Simulation summary

r2SCAN+rVV10 gives Cs2LiLuCl6 in Fm-3m a theoretical bandgap energy of 5.8 eV.

GW (G0W0@HSE06) gives K2ZnTe2 in I4/mmm (start: HSE06) a theoretical bandgap energy of 3.7 eV. Measurements on K2ZnTe2 (Ibam) find a band gap of 3.0 eV (powder, optical).

HSE06 gives ScTaPt2Sn2 in I-42d a theoretical bandgap energy of 1.5 eV.

r²SCAN gives Li2SnS3 in C2/m a theoretical bandgap energy of 1.8 eV. As measured, Li2SnS3 (monoclinic, C2/c) has a band gap of 2.38 eV.